Calculated properties

Task: estimate the B3LYP result for Ba3Bi2TeO9 [No. 165] (at the r2SCAN geometry).
Answer: calculated band gap E_g 3.62 eV

Q: What does PBE give for xenotime YPO4 [No. 141]?
A: The unit-cell edge length a is 6.975 angstrom and the cell parameter along the c axis is 6.052 angstrom.
Experimentally, it has a = 6.885, c = 5.982 Å.

Q: What does r2SCAN+rVV10 give for olivine LiMnPO4?
A: The spin moment per Mn atom is 4.19 μB.
As measured, it has an ordered moment of 4.29 μB (for Mn).

Task: estimate the revPBE result for hashemite (BaCrO4).
Answer: formation energy -2.33 eV atom⁻¹
In experiments on it, the formation enthalpy is -1428 kJ/mol (298 K).

Task: estimate the optB86b-vdW result for Cs2HfF6 [No. 164].
Answer: formation energy -3.60 eV atom⁻¹

Task: estimate the HSE06 result for InBr3 [No. 12].
Answer: cell volume per atom 36.7 Å³/atom
In the lab, InBr3 (C2/m) shows a volume of 30.33 Å³/atom (diffraction).

Q: What does r2SCAN+D4 give for LiCuVO4 [No. 74]?
A: The unit-cell edge length a is 5.630 angstrom, the b lattice parameter is 5.728 angstrom and the cell parameter along the c axis is 8.695 angstrom.
In the lab, it shows a = 5.645, b = 5.8, c = 8.747 Å (X-ray diffraction, on the paper's own axes).

Task: estimate the revTPSS result for kesterite Cu2ZnGeS4.
Answer: cell volume per atom 18.7 Å³/atom